DFT results

With PBE, we obtain for SiO2 (Ibam) (under 8 GPa) a calculated smallest valence-to-conduction band gap at the same k-point of 5.373 eV. As measured, SiO2 (P42/mnm) at ambient pressure has an optical gap of 8.75 eV (single crystal, 290 K, optical absorption threshold).

Calculations on CdHgZnSe3 (Imm2) with HSE06 yield a calculated smallest valence-to-conduction band gap at the same k-point of 1.175 eV.

Calculations on ordered AlTe0.25Se0.5S0.25 (P3) ((0001) plane strained biaxially by -1%) with optB88-vdW yield a calculated smallest valence-to-conduction band gap at the same k-point of 1.296 eV.

Calculations on LiAgF2 (Pmn2_1) with PBE0@PBE yield a calculated smallest valence-to-conduction band gap at the same k-point of 4.236 eV.